compound  space group  system  experimental value  theory  V/N [A^3/atom]
Pb2ZrTiO6  I4mm  -  -  AM05  13.5
CuAu-type CuInSe2  -  -1% biaxial strain in the (001) plane  unstrained CuInSe2 (I-42d): volume = 24.29 Å³/atom (diffraction)  rSCAN  24.4
ordered Mg0.5Zn0.5O  Pmmn  +1% biaxial strain in the (010) plane  -  PBEsol  9.7
Ti6GaPb  P-6m2  -  -  PBE  17.6
Al3As2Sb  I-4m2  -  -  r2SCAN  25.0
dhcp Pd  -  -  Pd (Fm-3m): volume = 14.71 Å³/atom (diffraction)  EAM (force field)  14.8
Mo4Re  C2/m  -0.5% biaxial strain in the (001) plane  -  PBEsol  15.1
CsRbSn2Br6  P4/mmm  -  -  r2SCAN  39.6